Ca$_{2}$Au$_{6}$Sb (space group P$\bar{3}$) by r2SCAN meta-GGA → atomic volume 22 Å³/atom
PbSnS2 (space group P21/m) by r2SCAN+rVV10 → atomic volume 25 Å³/atom
ordered Bi$_{2}$Te$_{2.5}$S$_{0.5}$ (space group R$\bar{3}$m) by rev-vdW-DF2 → atomic volume 33 Å³/atom
Ba$_{6}$Pt$_{3}$Au (space group P2$_{1}$/m) by r2SCAN meta-GGA → atomic volume 38 Å³/atom
AgCd$_{2}$AlS$_{4}$ (space group I$\bar{4}$2m) by r2SCANh → atomic volume 23 Å³/atom
BaSn3 (space group P63/mmc) by r2SCAN+rVV10 → atomic volume 32 Å³/atom [expt.: volume = 30.93 Å³/atom (120 K, diffraction)]
InTaSe$_{2}$ (space group P$\bar{6}$m2) by DFT (PBEsol) → atomic volume 23 Å³/atom
wurtzite cobalt(II) oxide (space group P6$_{3}$mc) by HSE06 hybrid DFT → atomic volume 12 Å³/atom [expt.: CoO (Fm-3m): volume = 9.71 Å³/atom (diffraction)]
MgHfBi (space group I4/mmm) by r2SCAN meta-GGA → atomic volume 24 Å³/atom
Bi$_{7}$RhGe$_{8}$Te$_{20}$ (space group P3m1) by r2SCAN+D4 → atomic volume 31 Å³/atom
vanadium arsenide (space group Fm$\bar{3}$m), no spin by r2SCAN meta-GGA → atomic volume 16 Å³/atom
magnesium oxide (space group Pm$\bar{3}$m) by r2SCAN meta-GGA → atomic volume 9 Å³/atom [expt.: MgO (Fm-3m): volume = 9.35 Å³/atom (300 K, diffraction)]